Simulation summary

Calculations on FeSb$_{2}$ in I4/mcm with DFT-r2SCAN yield an average volume per atom of 20.5 Å3/atom. Experimentally, FeSb2 (Pnnm) has a volume of 20.32 Å³/atom (diffraction).
With r²SCAN+U, we obtain for Co$_{8}$(IO$_{3}$)(SO$_{4}$)$_{7}$F in Pm an average volume per atom of 11.7 Å3/atom.
With DFT-r2SCAN, we obtain for BaCaPd$_{4}$Si$_{4}$ in P4/nmm an average volume per atom of 19.1 Å3/atom.
With DFT-r2SCAN, we obtain for cubic BAs in F$\bar{4}$3m an average volume per atom of 13.7 Å3/atom. Experimentally, it has a volume of 13.63 Å³/atom (diffraction).